When KEuSiS4 (P21) is calculated with PBE+D3, the calculated band gap Eg is 0.00 eV. Experimentally, it has a band gap of 1.72 eV.

We ran CAM-B3LYP on CdCl2-type CoCl2 (R-3m) (on the r2SCAN+U+rVV10 structure) and found that its calculated band gap Eg is 7.28 eV. In experiments on it, the optical gap is 3.35 eV (single crystal, charge-transfer absorption edge).

When potassium metasilicate (P21/c, #14) is calculated with r²SCAN, the calculated band gap Eg is 4.54 eV.

We ran r2SCANh on calciotantite (CaTa4O11) (on the r2SCAN structure) and found that its calculated band gap Eg is 4.92 eV. Experiment gives CaTa4O11 (P6322) a band gap of 4.4 eV (powder).